Computed values

CoCrS2Br2, sheet | DFT-LDA (remark: doubtful) | work function φ 5.6 eV
SeTi (space group P6_3/mmc), under biaxial strain of -1.2% in the (0001) plane | DFT (PBEsol) | (0001) out-of-plane strain 0.865 %
As4MoNb (space group Cm) | DFT (r2SCAN) | atomic volume 18 Å^3/atom
BiHgPZn2 (space group P4mm) | DFT (PBE) | calculated bandgap energy 0.0 eV
N3Nb2Ta (space group C2/m) | DFT (PBEsol) | density of states within about 0.4 eV of the Fermi energy 0.413 states/eV per atom
TaWCN (space group Pmm2), +1.5% uniaxial strain along [001] | WC | density of states within about 0.2 eV of the Fermi energy 0.098 states/eV per atom
LaNO2Zr (space group Pmma) | DFT (r2SCAN) (remark: doubtful) | mh* (harmonic average over directions) 0.662 m_e
Al2BN6Sc3 (space group P3m1) | rSCAN | me* 0.72 m_e
MnCoS (space group F-43m) | DFT (PBE) | magnetic moment 1.3 Bohr magnetons per atom
LaIn3 (space group Pm-3m) | AM05 | density of states within about 0.2 eV of the Fermi energy 0.517 states/eV per atom
Hf3Ni2Si3 (space group Cmcm), +1.5% biaxial strain in the (001) plane | PBE+SOC | density of states within about 0.4 eV of the Fermi energy 0.473 states/eV per atom
CdMgO6Zn4 (space group Cm), ε_[010] = -1.6%, uniaxial | PBE+D3(BJ) | me* 0.15 m_e
CrHfN2 (space group Imm2) | PET-OMat-S (machine-learned potential) | bulk elastic modulus 233 GPa
Ba2TiSnO6 (space group P4/mmm), +3% uniaxial strain along [110] | DFT (PBEsol) (remark: doubtful) | me* 0.67 m_e
Ge3O6S (space group Cmcm), at p = 2 GPa | DFT (PBE) (remark: doubtful) | mh* (harmonic average over directions) 2.300 m_e
HfNiGe (space group F-43m) | LAK | minimum optical phonon frequency ω_min at the Γ point (imaginary modes negative) 190.3 cm-1
Pb3SSeTe (space group P3m1) | r2SCAN+rVV10 | bulk elastic modulus 52 GPa
MgO5Zr2 (space group Cmcm), at p = 5 GPa | DFT (PBEsol) | unit-cell parameter a 3.930 Å | lattice constant b 10.27 Å | lattice parameter c 10.29 Å | density 4.591 g/cm3 | mean NN distance 2.008 Å | mean distance d_avg of the 6 nearest atoms from the Zr site 2.087 Å
BiNiO3 (space group R3c), spins alternating (0001) planes | DFT (PBE) (remark: doubtful) | maximum site-projected spin moment 0.001 μ_B [lab value: BiNiO3 (P-1): ordered moment = 1.76 μB (for Ni, 5 K, neutron powder diffraction)]
Li2MoO6Ti (space group R-3), in the Li2HfMoO6 lattice | DFT-LDA | calculated bandgap energy 1.5 eV
HfN4Ti7 (space group Imm2) | DFT (PBEsol) | atomic volume 12 Å^3/atom
W2MoNbSe8 (space group P3m1), at 4 GPa | r2SCAN+rVV10 | density of states within about 0.4 eV of the Fermi energy 0.204 states/eV per atom
Nb6PdPt (space group P4/mmm), under biaxial strain of +0.5% in the (110) plane | DFT (PBE) | density of states within about 0.2 eV of the Fermi energy 1.037 states/eV per atom | E(ε) − E(0) 0.523 meV atom⁻¹ | half-trace of the in-plane stress tensor (compression negative) 1.351 GPa
HfGeSi2O8 (space group C222) | DFT (r2SCAN) | atomic volume 10 Å^3/atom